Computed values

Task: estimate the DFT (PBEsol) result for rhombohedral Br12 Cs4 In1 Nb1 [R-3m] (uniaxially strained by +1.6% along [11-20]) (remark: doubtful).
Answer: directionally averaged hole effective mass (harmonic mean) 2.228 m_0

Q: What does rev-vdW-DF2 give for orthorhombic Mo1 Nb1 Se8 W2 [Pmm2] (uniaxially strained by +1% along [001])?
A: The energy relative to the unstrained structure is 1.068 meV atom⁻¹ and the σ_uniaxial (tensile > 0) is 1.596 GPa.

Task: estimate the DFT (PBEsol) result for trigonal ordered Mg0.25Zn0.75O [P3m1] (biaxial ε_∥ = -2.4%, (0001) plane).
Answer: mean atomic volume 11.6 Å³/atom

Task: estimate the BLYP result for Cu6SnSb [Pmm2] (remark: doubtful: it relaxed to a cell whose proportions differ from the given one's by over 8%).
Answer: computed VBM–CBM gap 0.00 eV

Task: estimate the DFT (PBE) result for MnCoSb2As2 [Pm] (+5.4% shear strain between [010] and [001]).
Answer: mean distance to the closest neighbouring atom 2.434 angstrom, shortest Co–X distance (X in the first shell) 2.353 angstrom and longest Co–neighbour distance in the first coordination sphere 2.600 angstrom

Q: What does DFT (PBE) give for monoclinic ordered In0.5Al0.5N [Cm] (uniaxially strained by +1.2% along [010])?
A: The computed minimum vertical band gap is 1.105 eV.
When In0.5Al0.5N (alloy, wurtzite, P63mc) is measured, the optical gap is 2.56 eV (film, sputtered on sapphire, degenerate n-type 10^20-10^21 cm-3, Burstein-Moss shifted).

Task: estimate the r2SCAN meta-GGA result for AlBP2 [P3m1].
Answer: crystal density 2.599 g/cc, mean distance to the closest neighbouring atom 2.100 angstrom, unit cell dimension a 3.508 angstrom and c 17.93 angstrom

Q: What does MACE-MPA-0 (machine-learned potential) give for rhombohedral Fe3 Pt1 [R-3m]?
A: The mean atomic volume is 13.2 Å³/atom.
When Fe3 Pt1 (Pm-3m) is measured, the volume is 14.49 Å³/atom (diffraction).

Task: estimate the rVV10 result for rhombohedral Mo1 Se1 Te1 [R3m].
Answer: directionally averaged hole effective mass (harmonic mean) 1.079 m_0

Task: estimate the DFT (PBE) result for orthorhombic Rh1 Ru5 [Pmm2].
Answer: unit cell dimension a 2.722 angstrom, unit-cell parameter b 12.89 angstrom, c 4.719 angstrom, crystal density 12.20 g/cc and mean distance to the closest neighbouring atom 2.651 angstrom

Task: estimate the PBE0@PBE result for hexagonal Ba1 Hg1 Pb1 Se3 [P-6].
Answer: computed VBM–CBM gap 2.07 eV

Q: What does DFT (PBEsol) give for trigonal ordered Ga0.5Al0.5P [P3m1] (remark: without LO-TO splitting)?
A: The highest phonon wavenumber at q = 0 (without LO–TO splitting) is 438 cm⁻¹.

Q: What does DFT (PBE) give for beta-trimagnesium diarsenide?
A: The heat of formation is -0.62 eV atom⁻¹.
In the lab, Mg3As2 (phase not stated) shows a formation enthalpy of -88.8 kcal/mol (298 K).

Task: estimate the r2SCAN meta-GGA result for rhombohedral As1 Bi1 In4 P2 [R3m].
Answer: mean atomic volume 29.3 Å³/atom

Q: What does DFT (PBE) give for Au (gold)?
A: The mean density of states in a window of roughly ±0.2 eV centred on E_F is 0.293 states/eV per atom, the mean magnitude of the group velocity on the Fermi surface is 13.26 10⁵ m/s, the G_VRH is 19.56 GPa, the Hill-averaged Young's modulus is 56.05 GPa, the single-crystal elastic constant C11 is 154.7 GPa and the single-crystal elastic constant C12 is 132.1 GPa.
In experiments on it, the shear modulus is 27.6 GPa (polycrystal, wire, torsional vibration), the Young's modulus is 80 GPa, the C11 is 191 GPa (cubic, single crystal, 298 K, adiabatic) and the C12 is 158 GPa (fcc, single crystal).

Task: estimate the DFT (PBEsol) result for rhombohedral bismuth iron oxide [R3c] (uniaxially strained by +3% along [0001]) (remark: not the ground state; doubtful).
Answer: energy relative to the unstrained structure 3.012 meV atom⁻¹ and σ_uniaxial (tensile > 0) 3.110 GPa

Task: estimate the DFT (PBE) result for tetragonal Ni3 Pd1 Pt4 [P4mm].
Answer: mean density of states in a window of roughly ±0.2 eV centred on E_F 1.463 states/eV per atom, DOS spin polarization near E_F -42.07 % and maximum site-projected spin moment 0.776 μB

Task: estimate the PET-OMat-S (machine-learned potential) result for hexagonal H1 I1 V1 [P63/mmc] (at p = 2 GPa).
Answer: mean atomic volume 22.3 Å³/atom

Task: estimate the DFT (PBEsol) result for tetragonal O6 Ti1 W1 Yb1 [P4mm] (cell parameters taken from YbHfWO6) (remark: 4f levels left out).
Answer: mean density of states in a window of roughly ±0.2 eV centred on E_F 0.779 states/eV per atom

Q: What does MACE-MPA-0+D3(BJ) (machine-learned potential) give for monoclinic O6 Y2 Zn1 Zr1 [P21/c]?
A: The lowest optical-branch frequency at the BZ center (negative for an imaginary mode) is 57.26 cm⁻¹.

Q: What does DFT-LDA give for cubic Ga1 Si1 Zn2 [Fm-3m] (at p = 4 GPa) (remark: doubtful: the k-mesh, or the interpolation on it, may be too coarse)?
A: The mean density of states in a window of roughly ±0.2 eV centred on E_F is 0.409 states/eV per atom and the mean magnitude of the group velocity on the Fermi surface is 10.91 10⁵ m/s.

Q: What does DFT (PBEsol) give for monoclinic Li1 Mn1 Se1 Te1 [Cm] (uniaxially strained by -1.5% along [100])?
A: The longest Se–neighbour distance in the first coordination sphere is 2.521 angstrom and the mean transverse normal strain is 0.558 %.

Q: What does DFT (PBEsol) give for a nanosheet of C1 Fe1 Ru1 S1?
A: The magnetic moment per atom is 0.18 μ_B/atom.

Task: estimate the DFT-LDA result for PbHfCSn [P3m1] (remark: doubtful: it includes the strain energy of another functional's geometry).
Answer: heat of formation 0.34 eV atom⁻¹